DFT results

HSE06 run on LiCu3TiTe4 (P-43m, No. 215) finished: calculated minimum direct band gap = 2.08 eV, calculated band gap including spin-orbit coupling = 1.65 eV; vs lab value: band gap = 1.34 eV (powder, diffuse reflectance)
HSE06+D3 run on hexagonal InGaO3 (P63/mmc) finished: calculated minimum direct band gap = 3.70 eV, calculated band gap including spin-orbit coupling = 3.46 eV, mass density = 6.86 g/cc, energy relative to competing phases = -7 meV atom⁻¹; vs lab value: InGaO3 (β-Ga2O3 type, C2/m): band gap = 3.3 eV (approximate)
r2SCAN run on LaCu5Sn(011) slab (Pnma, No. 62) (remark: on (011), next to Cu and La) finished: DFT-r2SCAN reaction barrier for H2 dissociation from the adsorbed molecular precursor = 0.18 eV, r²SCAN barrier height E_b for dissociative chemisorption of gaseous H2 = 0.047 eV, energy of dissociatively adsorbed H2 with adjacent fragments, using the r²SCAN functional = -0.76 eV, DFT-r2SCAN transition-state energy for bond cleavage in H2 = 0.05 eV
r2SCAN run on Hf2GaC (P6_3/mmc, No. 194) finished: bulk modulus = 150 GPa
r2SCAN, against HSE06's band edges run on ZnCN2 (I-42d, No. 122), Fe interstitial (Fe_i) finished: depth of the donor charge transition level from the CBM = 2.08 eV, acceptor level position above E_v = 3.52 eV, ionisation energy of the defect's deepest level with respect to the closer band edge = 2.17 eV
r2SCAN run on Y5HfN6 (C2/m) finished: mean atomic volume = 14.0 A^3/atom
r2SCAN run on La3Sn (Pm-3m, No. 221) finished: mean atomic volume = 32.1 A^3/atom; vs lab value: volume = 33.65 Å³/atom (diffraction)
r2SCAN run on BaSr3Ag4 (Pm, No. 6), neutral vacant Ba site (Va_Ba), Ba-rich limit finished: formation energy E_f = 1.88 eV